DFT results

TiP-type ZrAs (P63/mmc), at 2.5 GPa by PBEsol => average volume per atom 19 Å3/atom [experiment: ZrAs (P63/mmc) at ambient pressure: volume 20.16 Å³/atom (diffraction)]
hexagonal cesium dibromoiodide (CsIBr2) (P63/mmc) by BEEF-vdW (remark: doubtful: it relaxed to a cell whose proportions differ from the given one's by over 8%) => direction-averaged hole mass mh (harmonic mean) 2.464 m_0, single-crystal elastic constant C11 6.23 GPa, single-crystal elastic constant C12 4.77 GPa, single-crystal elastic constant C13 6.11 GPa, single-crystal elastic constant C33 11.34 GPa
tetragonal CuNa2AsSe4 (I-42m) by MACE-MPA-0 (machine-learned potential) => formation energy per atom -0.4 eV atom⁻¹
orthorhombic SnAgSb (Ima2) by PBEsol => average volume per atom 23 Å3/atom
tetragonal Al3GaIn4As8 (P-4m2), in the In4GaAl3Sb8 lattice by r2SCAN => mean nearest-neighbour distance 2.720 angstrom, mean distance between the arsenic site and the 4 closest atoms 2.754 angstrom
rhombohedral HfSi5C6 (R3) by MS1 => formation energy per atom -0.1 eV atom⁻¹
tetragonal NbTiSi2As2 (P4mm) by PBEsol => compression modulus 152 GPa
cubic CdNi4Yb (F-43m), biaxially strained by -1% in the (111) plane by HISS => calculated band gap Eg 0.0 eV